Task: estimate the HISS result for Bi1 In2 La1 Te4 in P2/m.
Answer: calculated band gap 0.16 eV

Q: What does BEEF-vdW give for Al2 As3 In2 Sb1 in P-4m2?
A: The shear modulus (Hill average) is 26.67 GPa, the Young's modulus (Hill average) is 67.97 GPa, the elastic constant C11 is 90.85 GPa, the elastic constant C12 is 24.64 GPa, the elastic constant C13 is 37.19 GPa and the elastic constant C33 is 72.53 GPa.

Task: estimate the DFT-PBEsol result for As2 Ga3 N1 in P3m1 (under an applied pressure of 6 GPa).
Answer: volume 17.6 Å³/atom

Q: What does PET-MAD-S 1.6 (machine-learned potential) give for Cd2 Pb2 S1 Se3 in Pm?
A: The lowest optical phonon at the zone centre (negative if imaginary) is 35.90 cm⁻¹.

Task: estimate the MACE-MPA-0 (machine-learned potential) result for LaCo2B2 in I4/mmm (-2% biaxial strain in the (001) plane) (remark: without LO-TO splitting).
Answer: top optical phonon 565 cm-1

Task: estimate the AM05 result for Ni1 Sc3 Zn2 in P4/mmm.
Answer: calculated band gap 0.00 eV

Task: estimate the DFT-PBEsol result for Sc2WB6 in P6/mmm.
Answer: energy of formation -0.84 eV/atom

Q: What does DFT (r2SCAN) give for Al2 Se3 in Cc (ε<sub>biax</sub> = -1% in the (001) plane)?
A: The volume is 24.9 Å³/atom.
Experimentally, unstrained Al2 Se3 (Cc) has a volume of 24.63 Å³/atom (diffraction).

Q: What does LDA+SOC give for ZrTiTe4 in P2/m (+2.4% biaxial strain in the (100) plane, other dimensions held)?
A: The density of states within about 0.2 eV of the Fermi level is 0.444 states/eV per atom.

Q: What does DFT-PBEsol give for Mg1 O4 Zn3 in P-4m2?
A: The energy of formation is -1.76 eV/atom.

Q: What does hybrid DFT (HSE06) give for Ag1 B1 Cu2 in R3m?
A: The calculated band gap is 0.00 eV.

Q: What does DFT (r2SCAN) give for Cr3Ge in Pm-3n?
A: The lattice constant a is 4.546 Å, the density is 8.080 g/cm³ and the mean distance to the nearest neighbour is 2.340 Å.
When it is measured, a = 4.632 Å (A15) and the density is 7.28 g/cm³ (cubic).